[GGA-PBE] Ce2MoSi2Tc in #115: formation energy from the elements = -0.4 eV/atom
[GGA-PBE] Rb2LiVS4 in Fddd: atomic volume = 29 Å³/atom; vs observed: volume = 27.53 Å³/atom (diffraction)
[r2SCAN+U] Fe2Li5O7 in #15: theoretical smallest direct band-gap energy Eg,dir = 0.70 eV
[r2SCAN+rVV10] Gd2S5Sn in #55: site magnetic moment (max.) = 6.98 Bohr magnetons, saturation magnetization = 0.00 T, min(E_non-FM) − EFM = -5 meV per magnetic atom